First-principles data

Within PBEsol, Ag9Cu (P4/m) is found to have a mean atomic volume of 16.1 A^3/atom. Within PBEsol, Ca$_{3}$Ag$_{2}$Sn (P4/mmm) (same cell size and shape as Ca$_{3}$Ag$_{2}$Ga) is found to have a compression modulus of 53 GPa. Within r²SCAN+D3(BJ), C$_{11}$H$_{17}$NS$_{3}$ (P1) (remark: doubtful) is found to have an electron band mass of 5.40 m_e. When Ag2ZnSiS4 (Pc) is measured, the optical gap is 3.28 eV. Within r²SCANh, wurtz-kesterite Ag$_{2}$ZnSiS$_{4}$ is found to have a computed E$_{gap}$ of 2.92 eV. Co$_{4}$Cu$_{5}$ (I4/mmm) was studied in PBEsol, where its density of states N(E) averaged over approximately E$_{F}$ ± 0.2 eV equals 0.866 states/eV per atom, its DOS spin polarization near E$_{F}$ equals -63.38 % and its largest local magnetic moment (spin contribution) equals 1.568 μ_B. Within PET-OMat-S (machine-learned potential), GeSnC (P2/c) is found to have a total-energy difference E − E(ordered I41md) of -75.08 meV atom⁻¹. MgPo (magnesium polonide) (F$\bar{4}$3m) was studied in r²SCAN+SOC, where its mean atomic volume equals 37.0 A^3/atom. Within r2SCAN, Zr$_{2}$IrNi$_{3}$Si$_{4}$ (P$\bar{4}$m2) (+1% (001) biaxial strain, out-of-plane dimension fixed) is found to have a mean NN distance of 2.403 angstrom, a shortest Zr nearest-neighbour distance of 2.961 angstrom and a longest Zr–neighbour distance in the first coordination sphere of 3.409 angstrom. Within WC, Ca$_{3}$Zn$_{2}$Ga (P$\bar{3}$m1) ((10$\bar{1}$0) in-plane biaxial strain of +0.5%) is found to have a computed E$_{gap}$ of 0.00 eV. Within PBEsol, Ti$_{2}$P$_{2}$O$_{9}$ (P2$_{1}$/c) (+1.6% [010] uniaxial strain, lateral dimensions fixed) (remark: doubtful) is found to have an electron band mass of 4.76 m_e. Co$_{3}$CuNi$_{4}$ (Cm) ((001) in-plane biaxial strain of +3%) was studied in MACE-MPA-0 (machine-learned potential), where its mean atomic volume equals 11.5 A^3/atom. MnGe$_{4}$S$_{5}$ (I4) (non-spin-polarized) was studied in optB88-vdW (remark: doubtful: it includes the strain energy of another functional's geometry), where its energy relative to the FM-initialized state equals 1900 meV per Mn atom. Within r2SCAN, InSbF$_{6}$ (C2/m) (+3% [100] uniaxial strain, lateral dimensions fixed) (remark: doubtful) is found to have a directionally averaged hole effective mass (harmonic mean) of 1.227 m_e. Within HSE06, MnAu$_{3}$Mg (P2$_{1}$/m) is found to have a computed E$_{gap}$ of 0.00 eV. When unstrained In (I4/mmm) is measured, the volume is 26.02 Å³/atom (diffraction). Within TM, face-centered tetragonal indium (+1% [001] uniaxial strain) is found to have a mean atomic volume of 25.1 A^3/atom. Within BEEF-vdW, FeCoAl (I4mm) is found to have a magnetic moment per atom of 1.15 μ_B/atom. Within PBEsol, Sc$_{4}$As$_{2}$SbSe (P2/m) ((001) in-plane biaxial strain of +2.4%) is found to have a mean atomic volume of 21.5 A^3/atom. ZrS (zirconium monosulfide) (P4/nmm) was studied in LAK, where its density of states N(E) averaged over approximately E$_{F}$ ± 0.2 eV equals 0.643 states/eV per atom and its average electron speed at the Fermi level equals 4.694 10⁵ m/s. ZrMnIr (Imma) (+1.5% biaxial strain in the (001) plane) was studied in LDA, where its computed E$_{gap}$ equals 0.00 eV. Within PBEsol, TaCu (Pm$\bar{3}$m) (remark: doubtful) is found to have an extinction coefficient at 193 nm of 2.064. Ir$_{4}$CuNi$_{3}$ (Fmm2) was studied in PBEsol, where its density of states N(E) averaged over approximately E$_{F}$ ± 0.2 eV equals 1.253 states/eV per atom. Within r2SCAN, Ti$_{6}$MnCo (I4/mmm) (at a pressure of 6 GPa) is found to have a relative change in volume ΔV/V$_{0}$ of -3.924 %. As measured, unstrained ZnV2O6 (C2/m) has a band gap of 2.09 eV (powder, diffuse reflectance). brannerite-type zinc metavanadate ((010) in-plane biaxial strain of -1.5%) was studied in MS1, where its computed E$_{gap}$ equals 2.36 eV. Ru$_{7}$Al (P$\bar{6}$m2) was studied in PBEsol, where its density of states N(E) averaged over approximately E$_{F}$ ± 0.2 eV equals 0.775 states/eV per atom.